Calculated properties

* Mo2Ti2CN3 (space group P3m1), -1.5% strain applied along the [0001] axis: PET-OMat-S (machine-learned potential) average volume per atom 10.0 Å³/atom
* AlW (space group Cmmm): GGA-PBEsol average volume per atom 15.1 Å³/atom
* VTi3O8 (space group Cmmm), (100)-plane biaxial strain: -1.2%: GGA-PBEsol average volume per atom 10.0 Å³/atom
* AuCu3-type lanthanum tristannide: GGA-PBE average volume per atom 27.9 Å³/atom [measured: volume = 27.17 Å³/atom (diffraction)]
* Lu2Ge2O5 (space group P-3m1), at a pressure of 4.5 GPa: GGA-PBEsol average volume per atom 13.2 Å³/atom
* TiGeSiO6 (space group P2), -1.2% strain applied along the [001] axis: GGA-PBEsol average volume per atom 16.6 Å³/atom
* CuAu-I-type NiMn: GGA-PBE (remark: doubtful: the run may have ended in a false, metastable or unconverged electronic or spin state) average volume per atom 11.7 Å³/atom [measured: volume = 11.89 Å³/atom (diffraction)]
* GeSiO4 (space group Cmmm): GGA-PBE average volume per atom 8.9 Å³/atom
* indium nitride (InN), (0001)-plane biaxial strain: -1.5%: GFN1-xTB (tight binding) average volume per atom 17.1 Å³/atom [measured: unstrained InN (P63mc): volume = 15.39 Å³/atom (diffraction)]
* SrMnCoAs2 (space group I-4m2), +0.8% biaxial strain in the (001) plane: GGA-PBEsol average volume per atom 17.6 Å³/atom
* nickel monoaluminide (NiAl) (space group R-3m), -1.6% strain applied along the [1-100] axis: GGA-PBEsol average volume per atom 12.1 Å³/atom [measured: unstrained NiAl (Pm-3m): volume = 11.96 Å³/atom (diffraction)]
* AlNb3C2 (space group P6_3/mmc): GGA-PBEsol average volume per atom 13.2 Å³/atom
* ZrHf4N5 (space group I4/m): PET-OMAD-S (machine-learned potential) average volume per atom 11.4 Å³/atom
* TaMo4 (space group Fmmm): EAM (force field) average volume per atom 16.0 Å³/atom
* InMg2Sr (space group P4/mmm): GGA-PBEsol average volume per atom 28.4 Å³/atom
* magnesium hafnate (MgHfO3) (space group R3m): r²SCAN average volume per atom 13.8 Å³/atom
* Cd2Mg2S3Se (space group Cmmm): PET-OMAD-S (machine-learned potential) average volume per atom 19.4 Å³/atom
* PbGeSi14 (space group P-42m), -0.8% uniaxial strain along [001]: GFN1-xTB (tight binding) average volume per atom 23.1 Å³/atom
* Ta2Ba4O9 (space group P6_3/m), (0001)-plane biaxial strain: -1.2%: PET-OMAD-S (machine-learned potential) average volume per atom 17.3 Å³/atom [measured: unstrained Ta2Ba4O9 (P63/m): volume = 17.83 Å³/atom (diffraction)]
* Zn5CdO6 (space group Pmm2), (001)-plane biaxial strain: +0.8%: GGA-PBE average volume per atom 13.1 Å³/atom
* lanthanum lutetium oxide (LaLuO3) (space group R-3c): GGA-PBEsol average volume per atom 14.5 Å³/atom
* SiGe (space group C2/c), at 2 GPa: MACE-MPA-0 (machine-learned potential) average volume per atom 21.2 Å³/atom
* Zr3Si3N8 (space group P31c): GGA-PBEsol average volume per atom 13.5 Å³/atom
* AlGa2AsSb2 (space group I-4m2): PET-MAD-S 1.6 (machine-learned potential) average volume per atom 21.8 Å³/atom